DFT results

We ran DFT (r2SCAN) on triclinic Hg2SiSeS3 in P1, no. 1 and found that its mean electron effective mass is 0.22 m_e.

We ran PET-MAD-S 1.6 (machine-learned potential) on rhombohedral B4AlP3As2 in R3m, no. 160 and found that its volume is 14.0 Å³/atom.

We ran MACE-MPA-0 (machine-learned potential) on half-Heusler RuNbSb in F-43m, no. 216 ((001) biaxial strain, ε = -3.6%) and found that its energy relative to the unstrained cell is 61.88 meV/atom and its mean in-plane stress, positive in tension is -14.11 GPa.

When Au3SnBi2 in Fmmm is calculated with HISS, the density of states within about 0.4 eV of the Fermi level is 0.377 states/eV per atom.

We ran DFT (LDA) on tetragonal WSi in P4/nmm, no. 129 and found that its computed band gap is 0.00 eV.

We ran DD-PBE0 on tetragonal BaCsCl3 in P4/mbm, no. 127 (with the lattice vectors of CsSrCl3) and found that its computed band gap is 8.29 eV.

We ran DFT (PBEsol) on Cu3Au-type SnPd3 ((110) biaxial strain, ε = +3%) and found that its energy relative to the unstrained cell is 23.48 meV/atom and its mean in-plane stress, positive in tension is 7.955 GPa.

We ran hybrid DFT (HSE06) on monoclinic Pb2Ag2BrCl5 in Cm, no. 8 and found that its highest zone-centre vibration of the computed cell is 210.4 cm⁻¹ and its energy of mixing from AgPbBr3 and AgPbCl3 in the Pm structure is 0.792 meV/atom.

When tetragonal ScYSb in P4/nmm, no. 129 is calculated with mBEEF, the computed band gap is 0.00 eV.

We ran DFT (r2SCAN) on rutile-type RuO2 and found that its volume is 10.4 Å³/atom. As measured, it has a volume of 10.45 Å³/atom (diffraction).

When HgTl2PbCl4 in C2/m is calculated with hybrid DFT (HSE06), the volume is 33.3 Å³/atom.

We ran rSCAN on cubic LiRbSO4 in F-43m, no. 216 and found that its computed band gap is 5.65 eV.

When trigonal ZrAl2BaO6 in P-3m1, no. 164 is calculated with DFT (r2SCAN), the mean electron effective mass is 1.74 m_e.

When TiHfNbIr in F-43m is calculated with WC, the density of states within about 0.2 eV of the Fermi level is 1.115 states/eV per atom and the mean Fermi velocity is 3.708 10⁵ m/s.

When N2Te3O2 in C2/c is calculated with rVV10, the computed band gap is 0.00 eV.

When orthorhombic Al4Ga3InLa2 in Amm2, no. 38 is calculated with DFT (LDA), the volume is 20.3 Å³/atom.